Computed values

When TaV2B6 in R-3m, rhombohedral is calculated with PET-MAD-S 1.6 (machine-learned potential), the Voigt–Reuss–Hill shear modulus is 228.0 GPa, the VRH Young's modulus is 520.2 GPa, the frequency of the highest optical mode at Γ in the computed cell is 896.8 cm⁻¹, the enthalpy of mixing ΔH_mix from the P6/mmm end members VB2 and TaB2 is 7.308 meV/atom, the VRH Poisson's ratio is 0.141 and the vL (polycrystal) is 8.364 km s⁻¹. We ran RPBE on ZnHgTe2 in P-4m2 and found that its Voigt–Reuss–Hill shear modulus is 16.78 GPa, its VRH Young's modulus is 43.73 GPa, its enthalpy of mixing ΔH_mix from the F-43m end members HgTe and ZnTe is 8.190 meV/atom, its VRH Poisson's ratio is 0.303, its vL (polycrystal) is 3.096 km s⁻¹ and its polycrystalline transverse sound velocity is 1.645 km s⁻¹. When Co2Ni3 in Immm, orthorhombic is calculated with PET-OMat-S (machine-learned potential), the Voigt–Reuss–Hill shear modulus is 96.93 GPa, the VRH Young's modulus is 247.7 GPa, the VRH Poisson's ratio is 0.278, the vL (polycrystal) is 5.896 km s⁻¹, the polycrystalline transverse sound velocity is 3.271 km s⁻¹ and the Debye temperature derived from elastic moduli is 491.1 K. In the lab, Co0.4Ni0.6 (alloy, Fm-3m) shows a Young's modulus of 199.07 GPa (film, electrodeposited). When Cd2SeS in P-4m2 is calculated with SevenNet-0 (machine-learned potential), the Voigt–Reuss–Hill shear modulus is 14.00 GPa, the VRH Young's modulus is 38.23 GPa and the enthalpy of mixing ΔH_mix from the F-43m end members CdS and CdSe is 3.215 meV/atom. When W6Mo in R-3, rhombohedral is calculated with MACE-MPA-0 (machine-learned potential), the Voigt–Reuss–Hill shear modulus is 147.1 GPa, the VRH Young's modulus is 388.2 GPa, the C11 is 548.1 GPa, the C12 is 256.2 GPa, the C13 is 268.8 GPa and the C33 is 541.1 GPa. We ran MACE-MPA-0+D3(BJ) (machine-learned potential) on MnReS4 in P-1, triclinic and found that its Voigt–Reuss–Hill shear modulus is 27.51 GPa, its VRH Young's modulus is 71.19 GPa and its VRH Poisson's ratio is 0.294. When Hf3Zr2TiN6 in C2/m, monoclinic is calculated with MACE-MPA-0 (machine-learned potential), the Voigt–Reuss–Hill shear modulus is 133.0 GPa, the VRH Young's modulus is 342.6 GPa, the VRH Poisson's ratio is 0.288, the vL (polycrystal) is 6.637 km s⁻¹, the polycrystalline transverse sound velocity is 3.619 km s⁻¹ and the Debye temperature derived from elastic moduli is 531.1 K. When AlIn3O6 in R3, rhombohedral is calculated with GGA-PBE, the Voigt–Reuss–Hill shear modulus is 72.31 GPa, the VRH Young's modulus is 189.0 GPa, the C11 is 295.8 GPa, the C12 is 140.3 GPa, the C13 is 97.94 GPa and the C33 is 229.2 GPa. We ran PET-OMat-S (machine-learned potential) on HfTiGe2 in Amm2 and found that its Voigt–Reuss–Hill shear modulus is 44.13 GPa and its VRH Young's modulus is 117.5 GPa. When W2MoSi6 in C2/m is calculated with SevenNet-0 (machine-learned potential), the Voigt–Reuss–Hill shear modulus is 61.65 GPa, the VRH Young's modulus is 168.8 GPa, the VRH Poisson's ratio is 0.369, the vL (polycrystal) is 5.902 km s⁻¹, the polycrystalline transverse sound velocity is 2.689 km s⁻¹ and the Debye temperature derived from elastic moduli is 377.3 K. When RbNiCl3 in P63/mmc is calculated with GGA-PBEsol (remark: not the ground state), the Voigt–Reuss–Hill shear modulus is 6.85 GPa, the VRH Young's modulus is 18.48 GPa, the C11 is 35.23 GPa, the C12 is 11.92 GPa, the C13 is 8.53 GPa and the C33 is 56.56 GPa. In experiments on it, the C11 is 37.1 GPa (295 K, Brillouin scattering) and the C33 is 54.2 GPa (at room temperature, by Brillouin scattering). When Mg3AsSb in Pmm2, orthorhombic is calculated with PET-OMat-S (machine-learned potential), the Voigt–Reuss–Hill shear modulus is 21.85 GPa, the VRH Young's modulus is 55.19 GPa and the VRH Poisson's ratio is 0.263. We ran r2SCAN+rVV10 on chalcopyrite silver indium selenide in I-42d, tetragonal and found that its Voigt–Reuss–Hill shear modulus is 12.19 GPa, its VRH Young's modulus is 34.01 GPa, its C11 is 64.80 GPa, its C12 is 49.62 GPa, its C13 is 49.41 GPa and its C33 is 62.24 GPa. We ran GGA-PBEsol on SnSi in Imm2, orthorhombic and found that its Voigt–Reuss–Hill shear modulus is 27.97 GPa and its VRH Young's modulus is 71.00 GPa. We ran Stillinger-Weber (force field) on ZnCd3Te2Se2 in Cmm2 and found that its Voigt–Reuss–Hill shear modulus is 25.10 GPa, its VRH Young's modulus is 64.79 GPa, its frequency of the highest optical mode at Γ in the computed cell is 286.2 cm⁻¹ and its enthalpy of mixing ΔH_mix from the P-43m end members ZnCd3Te4 and ZnCd3Se4 is 14.93 meV/atom. We ran GGA-PBE on In4AsSbP2 in Amm2, orthorhombic and found that its Voigt–Reuss–Hill shear modulus is 24.73 GPa, its VRH Young's modulus is 63.51 GPa, its frequency of the highest optical mode at Γ in the computed cell is 282.9 cm⁻¹, its enthalpy of mixing ΔH_mix from the Amm2 end members In4AsSb3 and In4AsP3 is 27.55 meV/atom, its VRH Poisson's ratio is 0.284 and its estimated Vickers hardness (empirical correlation) is 3.734 GPa. When YScSiO5 in C2, monoclinic is calculated with SevenNet-0 (machine-learned potential), the Voigt–Reuss–Hill shear modulus is 58.98 GPa, the VRH Young's modulus is 152.0 GPa and the VRH Poisson's ratio is 0.289. We ran MACE-MPA-0 (machine-learned potential) on Al3InSb3N in R3m, rhombohedral and found that its Voigt–Reuss–Hill shear modulus is 16.92 GPa, its VRH Young's modulus is 46.62 GPa, its frequency of the highest optical mode at Γ in the computed cell is 493.6 cm⁻¹, its enthalpy of mixing ΔH_mix from the P-43m end members In4Sb3N and Al4Sb3N is -2.075 meV/atom, its VRH Poisson's ratio is 0.378 and its vL (polycrystal) is 4.225 km s⁻¹. When NaMg4LaBi4 in P2/m, monoclinic is calculated with GGA-PBEsol, the Voigt–Reuss–Hill shear modulus is 21.24 GPa and the VRH Young's modulus is 53.34 GPa. We ran PET-OMAD-S (machine-learned potential) on AgCu2AuSn2 in I4mm, tetragonal and found that its Voigt–Reuss–Hill shear modulus is 20.44 GPa, its VRH Young's modulus is 57.26 GPa, its C11 is 126.7 GPa, its C12 is 73.43 GPa, its C13 is 76.43 GPa and its C33 is 165.0 GPa. We ran PET-OMat-S (machine-learned potential) on Au2PTe3I2 in Pm and found that its Voigt–Reuss–Hill shear modulus is 9.87 GPa, its VRH Young's modulus is 26.65 GPa, its frequency of the highest optical mode at Γ in the computed cell is 270.5 cm⁻¹, its VRH Poisson's ratio is 0.350, its vL (polycrystal) is 2.428 km s⁻¹ and its polycrystalline transverse sound velocity is 1.165 km s⁻¹. When Hg3Zn3TeS2Se3 in P31m, trigonal is calculated with GGA-PBE, the Voigt–Reuss–Hill shear modulus is 18.24 GPa, the VRH Young's modulus is 48.57 GPa, the frequency of the highest optical mode at Γ in the computed cell is 271.4 cm⁻¹, the enthalpy of mixing ΔH_mix from the P3m1 end members HgZnSSe and HgZnTeSe is 0.404 meV/atom, the VRH Poisson's ratio is 0.332 and the vL (polycrystal) is 3.369 km s⁻¹. We ran PET-MAD-S 1.6+D3(BJ) (machine-learned potential) on zinc-blende InP in F-43m and found that its Voigt–Reuss–Hill shear modulus is 29.80 GPa, its VRH Young's modulus is 77.80 GPa, its C11 is 90.92 GPa, its C12 is 54.33 GPa, its C44 is 41.34 GPa and its VRH Poisson's ratio is 0.305. Measurements on it find a shear modulus of 33 GPa, a Young's modulus of 89 GPa, a C11 of 102.2 GPa (zinc blende, 300 K), a C12 of 56.1 GPa (zincblende, 300 K), a C44 of 46 GPa and a Poisson's ratio of 0.369 (zincblende, single crystal, 300 K, stress and transverse strain within {111} plane, from measured elastic constants, ultrasonic wave velocities). When Y4Ni3PtSb4 in P-43m is calculated with r2SCAN+rVV10, the Voigt–Reuss–Hill shear modulus is 59.90 GPa, the VRH Young's modulus is 150.6 GPa, the frequency of the highest optical mode at Γ in the computed cell is 220.9 cm⁻¹, the enthalpy of mixing ΔH_mix from the F-43m end members YNiSb and YPtSb is 10.48 meV/atom, the VRH Poisson's ratio is 0.257 and the vL (polycrystal) is 4.854 km s⁻¹. We ran MACE-MPA-0 (machine-learned potential) on ScInGa2O6 in R3, rhombohedral and found that its Voigt–Reuss–Hill shear modulus is 70.41 GPa, its VRH Young's modulus is 184.1 GPa, its C11 is 291.7 GPa, its C12 is 142.6 GPa, its C13 is 92.34 GPa and its C33 is 223.9 GPa. We ran MACE-MPA-0 (machine-learned potential) on Sc3AlO6 in R3, rhombohedral and found that its Voigt–Reuss–Hill shear modulus is 89.80 GPa, its VRH Young's modulus is 230.6 GPa, its frequency of the highest optical mode at Γ in the computed cell is 641.7 cm⁻¹, its enthalpy of mixing ΔH_mix from the R-3c end members Sc2O3 and Al2O3 is 35.21 meV/atom, its VRH Poisson's ratio is 0.284 and its vL (polycrystal) is 8.767 km s⁻¹. When NiPdGeSi in Pm is calculated with PET-OMat-S (machine-learned potential), the Voigt–Reuss–Hill shear modulus is 48.18 GPa, the VRH Young's modulus is 129.3 GPa, the frequency of the highest optical mode at Γ in the computed cell is 371.0 cm⁻¹ and the enthalpy of mixing ΔH_mix from the Pmc21 end members Ni2GeSi and Pd2GeSi is 44.06 meV/atom. When ScBiSb2Te6 in Pm is calculated with PET-OMAD-S+D3(BJ) (machine-learned potential), the Voigt–Reuss–Hill shear modulus is 23.21 GPa, the VRH Young's modulus is 59.13 GPa and the VRH Poisson's ratio is 0.274. When MgHgZnTe3 in P3m1 is calculated with PET-MAD-S 1.6 (machine-learned potential), the Voigt–Reuss–Hill shear modulus is 15.74 GPa, the VRH Young's modulus is 41.74 GPa, the C11 is 63.89 GPa, the C12 is 28.24 GPa, the C13 is 25.50 GPa and the C33 is 73.86 GPa. We ran SevenNet-0 (machine-learned potential) on FePdSn2Pb2 in C2 and found that its Voigt–Reuss–Hill shear modulus is 14.22 GPa, its VRH Young's modulus is 39.92 GPa, its frequency of the highest optical mode at Γ in the computed cell is 151.4 cm⁻¹ and its enthalpy of mixing ΔH_mix from the I422 end members FePdPb4 and FePdSn4 is 12.54 meV/atom. When YSc5N6 in C2/m, monoclinic is calculated with GGA-PBE, the Voigt–Reuss–Hill shear modulus is 144.2 GPa, the VRH Young's modulus is 344.8 GPa, the VRH Poisson's ratio is 0.195, the vL (polycrystal) is 9.127 km s⁻¹, the polycrystalline transverse sound velocity is 5.617 km s⁻¹ and the Debye temperature derived from elastic moduli is 805.1 K. We ran PET-OMat-S (machine-learned potential) on Hf2VCN2 in Imm2, orthorhombic (remark: not the ground state) and found that its Voigt–Reuss–Hill shear modulus is 148.3 GPa, its VRH Young's modulus is 370.3 GPa, its VRH Poisson's ratio is 0.248, its vL (polycrystal) is 6.295 km s⁻¹, its polycrystalline transverse sound velocity is 3.644 km s⁻¹ and its Debye temperature derived from elastic moduli is 539.9 K.